DFT-HSE06 run on CdZnNi2F8 (Cmmm, no. 65) finished: magnitude of the largest Ni magnetic moment within atomic spheres = 1.76 μB
DFT-HSE06 run on K2Cu2TeO6 (C2/m, no. 12) finished: magnitude of the largest Cu magnetic moment within atomic spheres = 0.74 μB, magnitude of the largest O magnetic moment within atomic spheres = 0.11 μB
DFT-HSE06 run on double perovskite LiPr2IrO6 (remark: 4f moments left out) finished: magnitude of the largest Ir magnetic moment within atomic spheres = 0.89 μB, magnitude of the largest O magnetic moment within atomic spheres = 0.18 μB
DFT-HSE06 run on RbMnPO4 (P21, no. 4) finished: magnitude of the largest Mn magnetic moment within atomic spheres = 4.12 μB [observed: ordered moment 4.21 μB (for Mn, 2 K, neutron powder diffraction)]
DFT-HSE06 run on Fe3(BO3)F3 (P63/m, no. 176) finished: magnitude of the largest Fe magnetic moment within atomic spheres = 3.42 μB
DFT-HSE06 run on BiMgGa2O6 (C2/c, no. 15) finished: magnitude of the largest O magnetic moment within atomic spheres = 0.23 μB, magnitude of the largest Bi magnetic moment within atomic spheres = 0.11 μB
DFT-HSE06 run on K2NaPbF6 (P21/c, no. 14) finished: magnitude of the largest Pb magnetic moment within atomic spheres = 0.19 μB, magnitude of the largest F magnetic moment within atomic spheres = 0.10 μB
DFT-HSE06 run on Cu2PdF8 (P21/c, no. 14) finished: magnitude of the largest Cu magnetic moment within atomic spheres = 0.81 μB
DFT-HSE06 run on CaMnO2 (Fd-3m, no. 227) finished: magnitude of the largest Mn magnetic moment within atomic spheres = 4.32 μB
DFT-HSE06 run on CsKNbF6 (P-31c, no. 163) finished: magnitude of the largest Nb magnetic moment within atomic spheres = 0.50 μB
DFT-HSE06 run on Ca3CoIrO6 (C2/c, no. 15) finished: magnitude of the largest Co magnetic moment within atomic spheres = 2.64 μB, magnitude of the largest Ir magnetic moment within atomic spheres = 0.49 μB
DFT-HSE06 run on CsCuBr3 (cesium tribromocuprate(II)) (C2221, no. 20) finished: magnitude of the largest Cu magnetic moment within atomic spheres = 0.54 μB, magnitude of the largest Br magnetic moment within atomic spheres = 0.16 μB